Simulation summary

Within SevenNet-l3i5 (machine-learned potential), rhombohedral Ta₃MnLi₂O₈ (R3m) (+2% axial strain in the [0001] direction) is found to have a V/N of 12.0 Å3/atom.

Within PBEsol, rhombohedral GaIn₃As₄ (R3m) (biaxially strained by +1.6% in the (0001) plane) is found to have a V/N of 27.4 Å3/atom.

polar orthorhombic ZrO₂ (+1.2% axial strain in the [001] direction) was studied in rigid-ion Morse (force field), where its V/N equals 11.5 Å3/atom. Measurements on unstrained ZrO2 (Pca21) find a volume of 11.28 Å³/atom (diffraction).

Within PET-MAD-S 1.6 (machine-learned potential), rhombohedral AlBSb₂ (R3m) is found to have a V/N of 23.6 Å3/atom.